With LDA, we obtain for CsInI2 (P-3m1) a calculated minimum direct band gap of 2.397 eV.
Calculations on Ga<sub>2</sub>Nb<sub>3</sub>Ta<sub>3</sub> (Pmm2, no. 25) with GGA-PBEsol yield a lattice parameter a of 5.068 angstrom, a unit-cell parameter b of 5.181 angstrom, a c of 5.126 angstrom, a ρ<sub>calc</sub> of 11.86 g/cm^3, a mean nearest-neighbour (NN) spacing of 2.612 angstrom and a minimum first-shell distance around Nb of 2.503 angstrom.
Calculations on simple cubic Bi (Pm-3m) (at 2 GPa) with PET-MAD-S 1.6 (machine-learned potential) yield an atomic volume of 33.1 A^3/atom. As measured, Bi (R-3m) at ambient pressure has a volume of 35.38 Å³/atom (diffraction).
Calculations on Sr<sub>3</sub>AsBi (Pm-3m, no. 221) with PBE+D3(BJ) yield a bulk modulus B of 30 GPa.
With PBE+D3(BJ), we obtain for NaLiO (P4/nmm, no. 129) (-2.4% biaxial strain in the (001) plane) an atomic volume of 9.6 A^3/atom.
With PET-MAD-S 1.6 (machine-learned potential), we obtain for Hf<sub>3</sub>Si<sub>3</sub>N<sub>8</sub> (R3, no. 146) an atomic volume of 11.6 A^3/atom.
With GW (G0W0@PBE), we obtain for InBP<sub>2</sub> (P-4m2, no. 115) (+2% biaxial strain in the (001) plane) a calculated E<sub>gap</sub> of 0.83 eV.
With GGA-PBEsol, we obtain for HfNbV2O8 (P2) a ρ<sub>calc</sub> of 5.744 g/cm^3, a mean nearest-neighbour (NN) spacing of 1.949 angstrom, a lattice parameter a of 5.458 angstrom, a unit-cell parameter b of 5.455 angstrom, a c of 5.569 angstrom and a conventional-cell β of 119.1 °.
Calculations on Ge5SiN8 (Pm) with r²SCAN yield a calculated E<sub>gap</sub> of 2.81 eV.
Calculations on Ge4SSe3 (P4/mmm) with optB86b-vdW (remark: doubtful: it includes the strain energy of another functional's geometry) yield an E<sub>form</sub> of -0.30 eV atom⁻¹.
Calculations on Ti2Al3C4 (P63/mmc) with vdW-DF-cx yield a DOS near E<sub>F</sub> (about ±0.4 eV) of 0.166 states/eV per atom.
With optB88-vdW, we obtain for delta′-niobium(III) nitride (-1% uniaxial strain along [0001]) an atomic volume of 10.7 A^3/atom. Measurements on unstrained NbN (P63/mmc) find a volume of 10.55 Å³/atom (diffraction).
Calculations on beta-Si3N4 (P63/m) (+1.6% uniaxial strain along [0001], other dimensions held) with GGA-PBE yield an effective mass of electrons of 0.50 mₑ. When Si3N4 (amorphous) is measured, the electron mass is 0.5 m_e (film, approximate value).
Calculations on TlSbI<sub>4</sub> (Cmmm, no. 65) with revPBE+D3(BJ) yield an effective mass of electrons of 0.28 mₑ.
Calculations on SnGeSi<sub>2</sub>O<sub>8</sub> (P1, no. 1) (-1.2% biaxial strain in the (001) plane) with r²SCAN yield a calculated minimum direct band gap of 3.781 eV.
With GGA-PBE, we obtain for NbTaLiAgO<sub>6</sub> (R3, no. 146) (-1% uniaxial strain along [0001]) a lattice parameter a of 5.445 angstrom, a c of 13.92 angstrom, a ρ<sub>calc</sub> of 6.756 g/cm^3, a mean nearest-neighbour (NN) spacing of 1.982 angstrom, a minimum first-shell distance around Li of 2.168 angstrom and a maximum distance from Li to its first-shell neighbors of 2.318 angstrom.
Calculations on Mg6SnSb (Amm2) with LDA yield an atomic volume of 23.0 A^3/atom.
With GGA-PBEsol, we obtain for copper nickel tin selenide (I-4, no. 82) (+1% biaxial strain in the (110) plane) a DOS near E<sub>F</sub> (about ±0.2 eV) of 0.710 states/eV per atom, an E<sub>strain</sub> of 1.111 meV atom⁻¹ and an avg. in-plane stress (+ = tension) of 0.848 GPa.
Calculations on FeSbAs (Pmn2<sub>1</sub>, no. 31) (-0.5% biaxial strain in the (001) plane) with PET-OMAD-S (machine-learned potential) yield an atomic volume of 16.9 A^3/atom.
With GGA-PBE, we obtain for rubidium tin tribromide (Pm-3m, no. 221) an E<sub>form</sub> of -1.27 eV atom⁻¹.
Calculations on SnAlCu<sub>3</sub>Ag<sub>3</sub> (Pm, no. 6) with GGA-PBE yield an atomic volume of 16.1 A^3/atom.
Calculations on TaWS<sub>2</sub>Se<sub>2</sub> (P-6m2, no. 187) (+3.38% shear strain between [11-20] and [0001]) with PBE+D3(BJ) yield a mean nearest-neighbour (NN) spacing of 2.500 angstrom, a minimum first-shell distance around S of 2.434 angstrom and a maximum distance from S to its first-shell neighbors of 2.438 angstrom.
Calculations on Bi<sub>2</sub>Li<sub>5</sub>Na (P3m1, no. 156) with LDA yield a bulk modulus B of 26 GPa.
Calculations on HfTiCrN<sub>3</sub> (I4mm, no. 107) (+2.25% shear strain between [110] and [001]) with r²SCAN yield a total magnetic moment per atom of 0.39 Bohr magnetons per atom.